Calculated properties

Q: What does r2SCANh give for C11b tungsten silicide?
A: The formation energy per atom is -0.34 eV/atom.
Measurements on WSi2 (I4/mmm) find a formation enthalpy of -22 kcal/mol (C11 tetragonal).

Task: estimate the RPBE result for HfAg (P4/nmm).
Answer: formation energy per atom -0.10 eV/atom

Task: estimate the r2SCAN, corrected for spin-orbit coupling result for chalcopyrite cadmium tin diphosphide.
Answer: formation energy per atom -0.18 eV/atom
Measurements on CdSnP2 (I-42d) find a formation enthalpy of -89.8 kJ/mol.

Q: What does r²SCAN give for CsMnBr3 (P63/mmc)?
A: The formation energy per atom is -1.63 eV/atom.

Q: What does vdW-DF2 give for half-Heusler ZrCoSb?
A: The formation energy per atom is -0.59 eV/atom.

Q: What does vdW-DF3-opt2 give for Dy4GaSbS9 (Aea2)?
A: The formation energy per atom is -1.67 eV/atom.

Task: estimate the MS2 result for sulvanite Cu3NbSe4 (P-43m).
Answer: formation energy per atom -0.47 eV/atom

Task: estimate the revPBE+D3 result for claudetite (diarsenic trioxide).
Answer: formation energy per atom -1.08 eV/atom
When As2O3 (P21/c) is measured, the formation enthalpy is -639.7 kJ/mol (monoclinic, 298 K).

Q: What does GGA-PBE give for uranium disilicide (I41/amd)?
A: The formation energy per atom is -0.34 eV/atom.
When it is measured, the formation enthalpy is -131 kJ/mol (direct-reaction calorimetry).

Task: estimate the PET-OMATPES (a learned potential that was trained on r2SCAN), at its own relaxed structure and not DFT's result for monoclinic GeP (C2/m).
Answer: formation energy per atom -0.01 eV/atom
Measurements on GeP (C2/m) find a formation enthalpy of -21 kJ/mol, or -0.109 eV/atom (298.15 K).

Q: What does LDA give for 2-manganese tetraphosphide?
A: The formation energy per atom is -0.49 eV/atom.

Task: estimate the RPBE result for C15 yttrium dialuminide.
Answer: formation energy per atom -0.53 eV/atom
In experiments on it, the formation enthalpy is -151 kJ/mol (298 K).